Calculated properties

Within HSEsol+SOC, fluorite-type purple plague (-1% equibiaxial strain in (111)) is found to have a lowest Γ-point phonon frequency excluding acoustic modes (imaginary reported as negative) of 239.5 cm-1. Within DFT (LDA), CaPtP (P63/mmc) is found to have an E_f of -1.19 eV atom⁻¹. Within PET-OMAD-S+D3(BJ) (machine-learned potential), MgHg2Zn3Te6 (P3m1) (uniaxially strained by -2.4% along [0001]) is found to have an E_strain of 3.687 meV atom⁻¹ and a uniaxial stress σ (positive in tension) of -1.643 GPa. Within DFT (r2SCAN), Ag2Al2Se3S (C2) is found to have a mass density of 4.734 g/cm³, an average nearest-neighbor distance ⟨dNN⟩ of 2.382 Å, an a-axis lattice constant of 12.22 Å, a b-axis length of 5.978 Å, a c lattice constant of 5.875 Å and an angle between the a and c axes of the conventional cell of 118.3 deg. Ta3NbVN5 (P3m1) was studied in r2SCAN-L, where its theoretical energy band gap equals 0.00 eV. Experiment gives unstrained Fe3Ge (P63/mmc) a volume of 12.21 Å³/atom (diffraction). Within HISS, D03 Fe3Ge (+3% equibiaxial strain in (110)) (remark: doubtful: the cells may be in different spin or electronic states, so their differences needn't come from the stated change) is found to have an average volume per atom of 12.9 Å^3/atom. Mg4ScAg (P4/mmm) was studied in DFT-PBEsol (remark: doubtful), where its bulk resistivity at room temperature equals 16.0 μΩ·cm. Sr2AgAl (Amm2) was studied in MACE-MPA-0 (machine-learned potential), where its lowest Γ-point phonon frequency excluding acoustic modes (imaginary reported as negative) equals 73.29 cm-1.